Simulation summary

CsMn4O8 [C2/m]; r²SCAN+U; enthalpy of formation -1.9 eV atom⁻¹
LaAcAg2As4 [Cm]; PBEsol; enthalpy of formation -0.8 eV atom⁻¹
Ni2CrO5 [I41/amd]; r2SCAN; enthalpy of formation -1.5 eV atom⁻¹
NdMnPt3B [P6/mmm, No. 191]; r2SCAN; enthalpy of formation -0.8 eV atom⁻¹
defect chalcopyrite CdGa2Te4 [I-4]; r²SCANh; enthalpy of formation -0.5 eV atom⁻¹
lithium orthogermanate [Cmcm, No. 63]; HSE06; enthalpy of formation -2.1 eV atom⁻¹
nickel orthotellurate [C2, No. 5]; r²SCAN+U; enthalpy of formation -1.2 eV atom⁻¹ [measured: Ni3TeO6 (R3): formation enthalpy -1265 kJ/mol (powder, 298 K, transpiration vapour pressure)]
K2CaPbO4 [C2/m]; r2SCAN; enthalpy of formation -1.9 eV atom⁻¹
CaY3Co2N6 [Cm, No. 8]; r2SCAN; enthalpy of formation -1.1 eV atom⁻¹
arsenic telluride [Pnma, No. 62]; r²SCAN+rVV10; enthalpy of formation 0.0 eV atom⁻¹ [measured: As2Te3 (monoclinic, C2/m): formation enthalpy -37.7 kJ/mol, or -0.0781 eV/atom (298.15 K)]
BaSrVO4 [I4mm]; r²SCAN+U; enthalpy of formation -3.0 eV atom⁻¹
Heusler Rh2CuSn [Fm-3m, No. 225]; PBE; enthalpy of formation -0.3 eV atom⁻¹